First-principles data

WMgCa2O6 (R3, no. 146) by HSE06 → calculated least direct gap 4.90 eV
NaIn2AlF6 (Fm-3m) by r2SCAN → calculated least direct gap 3.55 eV
WNi3Sm4O12 (P-1, no. 2) by HSE06 → volume 12 Å³/atom
α-AgVO3 (C2/c) by r2SCAN+rVV10 → density 4.68 g/cm³, energy above competing phases 89 meV/atom, cohesive energy 5.12 eV/atom [expt.: AgVO3 (orthorhombic): density 5200 kg/m³]
RhNi3CeB (P6/mmm, no. 191) by r2SCAN → density 9.15 g/cm³, energy above competing phases 39 meV/atom, cohesive energy 5.41 eV/atom, states at Fermi level 0.86 per eV per atom
Mn6ReGe (Fm-3m, no. 225) by r2SCAN → density 8.87 g/cm³, cohesive energy 3.84 eV/atom, states at Fermi level 0.803 per eV per atom
Ba2As (I4/mmm, no. 139) by r2SCAN+rVV10 → volume 37 Å³/atom [expt.: volume 38.07 Å³/atom (diffraction)]
MgTlCl3 (Pm-3m, no. 221) by r2SCAN+rVV10 → volume 24 Å³/atom